Computed values

optB88-vdW predicts that zinc blende CdTe has a Voigt–Reuss–Hill shear modulus of 12.60 GPa, a Hill-averaged Young's modulus of 33.99 GPa, a c11 of 47.90 GPa, a c12 of 32.35 GPa, a c44 of 17.41 GPa and a ν_H of 0.349. In experiments on it, the shear modulus is 13.9 GPa (polycrystal), the Young's modulus is 37 GPa (zincblende), the C11 is 53.5 GPa (300 K), the C12 is 36.5 GPa (single crystal, 293 K, ultrasonic), the C44 is 19.9 GPa (cubic, single crystal) and the Poisson's ratio is 0.4.
GFN1-xTB (tight binding) gives zinc blende GaP [#216] a Voigt–Reuss–Hill shear modulus of 37.07 GPa, a Hill-averaged Young's modulus of 94.37 GPa, a c11 of 104.3 GPa, a c12 of 51.75 GPa, a c44 of 46.69 GPa and a ν_H of 0.273. Experimentally, it has a shear modulus of 56 GPa (polycrystal, 298 K), a Young's modulus of 142.9 GPa (zincblende, isotropic polycrystal average), a C11 of 140.5 GPa (quoted from Yogurtcu et al. 1981), a C12 of 62.03 GPa, a C44 of 70.47 GPa (zincblende, single crystal, 300 K, n-type, 1-8e16 cm-3) and a Poisson's ratio of 0.31 (single crystal).
SevenNet-l3i5 (machine-learned potential) gives HgZn₂MgTe₄ [#121] a Voigt–Reuss–Hill shear modulus of 15.63 GPa, a Hill-averaged Young's modulus of 41.33 GPa, a c11 of 50.30 GPa, a c12 of 32.65 GPa, a c13 of 32.82 GPa and a c33 of 51.74 GPa.
MACE-MPA-0 (machine-learned potential) predicts that SnPt₄Y₄Ge₃ [#215] (remark: doubtful: the cell is unstable against strain in DFT) has a Voigt–Reuss–Hill shear modulus of 17.52 GPa, a Hill-averaged Young's modulus of 47.89 GPa, a ν_H of 0.367, a longitudinal acoustic velocity (polycrystalline average) of 3.067 km s⁻¹, an isotropic aggregate V_S of 1.407 km s⁻¹ and an elastic-constant Debye temperature T_D of 165.9 K.
PET-OMat-S (machine-learned potential) predicts that NbTa₂Hf₂CN₄ [#8] has a Voigt–Reuss–Hill shear modulus of 116.7 GPa, a Hill-averaged Young's modulus of 305.7 GPa, a Γ-point frequency of the computational cell's topmost phonon branch of 661.9 1/cm, a ν_H of 0.310, a longitudinal acoustic velocity (polycrystalline average) of 5.745 km s⁻¹ and an isotropic aggregate V_S of 3.015 km s⁻¹.
PET-MAD-S 1.6 (machine-learned potential) gives Hf3Zr3C5N [P31m] a Voigt–Reuss–Hill shear modulus of 132.3 GPa, a Hill-averaged Young's modulus of 328.1 GPa, a Γ-point frequency of the computational cell's topmost phonon branch of 680.4 1/cm, a ΔE_mix vs. P6̄m2 HfZrN₂ and P6̄m2 HfZrC₂ of -1.118 meV per atom, a ν_H of 0.240 and a longitudinal acoustic velocity (polycrystalline average) of 6.321 km s⁻¹.
PET-OMat-S (machine-learned potential) predicts that V₂TiHfO₈ [#6] has a Voigt–Reuss–Hill shear modulus of 23.89 GPa, a Hill-averaged Young's modulus of 65.06 GPa and a ν_H of 0.361.
MACE-MPA-0 (machine-learned potential) gives InAlScN₃ [#9] a Voigt–Reuss–Hill shear modulus of 53.32 GPa, a Hill-averaged Young's modulus of 140.5 GPa, a Γ-point frequency of the computational cell's topmost phonon branch of 627.1 1/cm, a ΔE_mix vs. Cc ScIn₂N₃ and Cc ScAl₂N₃ of 23.49 meV per atom, a ν_H of 0.317 and a longitudinal acoustic velocity (polycrystalline average) of 6.525 km s⁻¹.
MACE-MPA-0 (machine-learned potential) gives GeSi3C3Sn [Pmm2] a Voigt–Reuss–Hill shear modulus of 61.06 GPa, a Hill-averaged Young's modulus of 159.4 GPa, a ν_H of 0.305, an empirically estimated Vickers hardness of 9.219 GPa, a longitudinal acoustic velocity (polycrystalline average) of 6.902 km s⁻¹ and an isotropic aggregate V_S of 3.655 km s⁻¹.
PET-OMat-S (machine-learned potential) gives WTa₂HfO₈ [#2] (remark: doubtful: it relaxed to a cell whose proportions differ from the given one's by over 8%) a Voigt–Reuss–Hill shear modulus of 81.89 GPa, a Hill-averaged Young's modulus of 216.9 GPa and a Γ-point frequency of the computational cell's topmost phonon branch of 691.0 1/cm.
GGA-PBE gives PbSnSSe [Pmm2] a Voigt–Reuss–Hill shear modulus of 16.75 GPa, a Hill-averaged Young's modulus of 44.14 GPa and a ν_H of 0.318.
SevenNet-l3i5 (machine-learned potential) predicts that Zn₇HgS₈ [#6] has a Voigt–Reuss–Hill shear modulus of 26.14 GPa and a Hill-averaged Young's modulus of 69.13 GPa.
GGA-PBEsol predicts that Ga3AlN2P2 [Cm] has a Voigt–Reuss–Hill shear modulus of 67.19 GPa, a Hill-averaged Young's modulus of 169.9 GPa, a ν_H of 0.264, an empirically estimated Vickers hardness of 10.14 GPa and a longitudinal acoustic velocity (polycrystalline average) of 6.868 km s⁻¹.
PET-OMat-S (machine-learned potential) gives Ta3VNb2N6 [P31m] a Voigt–Reuss–Hill shear modulus of 166.8 GPa, a Hill-averaged Young's modulus of 421.4 GPa, a Γ-point frequency of the computational cell's topmost phonon branch of 675.1 1/cm, a ΔE_mix vs. P6̄2m Ta₂NbN₃ and P6̄2m V₂NbN₃ of -13.18 meV per atom, a ν_H of 0.264 and a longitudinal acoustic velocity (polycrystalline average) of 7.021 km s⁻¹.
PET-OMat-S (machine-learned potential) predicts that CdMgCa₂N₂I₂ [#35] has a Voigt–Reuss–Hill shear modulus of 11.10 GPa, a Hill-averaged Young's modulus of 30.40 GPa, a Γ-point frequency of the computational cell's topmost phonon branch of 513.1 1/cm and a ΔE_mix vs. Cmm2 Mg₃CdN₂I₂ and Cmm2 Ca₃CdN₂I₂ of 22.90 meV per atom.
PET-OMat-S (machine-learned potential) predicts that TiNiGe2 [Pmn21] has a Voigt–Reuss–Hill shear modulus of 32.70 GPa, a Hill-averaged Young's modulus of 89.39 GPa, a ν_H of 0.367, a longitudinal acoustic velocity (polycrystalline average) of 4.714 km s⁻¹, an isotropic aggregate V_S of 2.163 km s⁻¹ and an elastic-constant Debye temperature T_D of 294.5 K.